DFT results

CoPt2Ni3Si6 (P4mm), +1% biaxial (001) strain at constant perpendicular cell length by DFT (PBEsol) => average nearest-neighbor distance 2.333 Å, min. Si–1NN distance 2.238 Å, longest Si bond length in the first coordination shell 2.839 Å
Sc3BPb (Pm-3m) by DFT (PBEsol) => a 4.630 Å, mass density 5.902 g/cm³, average nearest-neighbor distance 2.507 Å; vs observed: a = 4.622 Å (diffraction)
SrTiO3 (strontium titanium oxide) (Pm-3m), keeping the SrHfO3 lattice by DFT (PBEsol) => average nearest-neighbor distance 2.216 Å, average nearest-neighbor distance at the 6-coordinate Ti site 2.046 Å
In2Ga3As5 (C2), -3.6% uniaxial deformation along [100], cell otherwise fixed by PBE+D3 => strain energy per atom 10.67 meV atom⁻¹, σ_uniaxial (tensile > 0) -3.932 GPa
VGe2As, sheet, +0.5% biaxial strain in its plane by r2SCAN+rVV10 => density of electronic states g(E) within roughly 0.2 eV on either side of the Fermi level 0.388 states/eV per atom
TaWSSe3 (P3m1) by PBE+D3(BJ) => a 3.319 Å, unit cell dimension c 12.55 Å, mass density 8.793 g/cm³, average nearest-neighbor distance 2.524 Å
CuGaSSe, sheet by PBE+D4 (remark: doubtful) => electron work function 5.17 eV
Na6Ni5Ag2O10 (Cm) by PBE+U => magnetic moment per atom 0.35 μB/atom
SrGaGeH (P3m1), -2% (10-10) biaxial strain by DFT (PBEsol) => minimum optical phonon frequency ω_min at the Γ point (imaginary modes negative) 123.9 cm⁻¹
MoCrTe4 (P-6m2), +2.25% shear deformation between [11-20] and [1-100] by vdW-DF-cx => magnetic moment per atom 0.34 μB/atom
CsPbBrCl2 (P4/mmm), -3% (100) biaxial strain by DFT-LDA => hole effective mass m_h* harmonically averaged over directions 0.096 mₑ, strain energy per atom 17.18 meV atom⁻¹, average in-plane stress (tensile positive) -2.744 GPa
B2 iron rhodium by WC => density of electronic states g(E) within roughly 0.2 eV on either side of the Fermi level 1.044 states/eV per atom, avg. Fermi velocity v_F 3.028 10⁵ m/s, spin polarisation near the Fermi level -75.39 %, maximum local spin moment 3.081 Bohr magnetons, G_Hill 86.63 GPa, polycrystalline Young's modulus (Hill) 229.9 GPa; vs observed: ordered moment 3.1 μB (ordered, for Fe, ferromagnetic phase, approximate), Young's modulus 170 GPa (measured Young's modulus)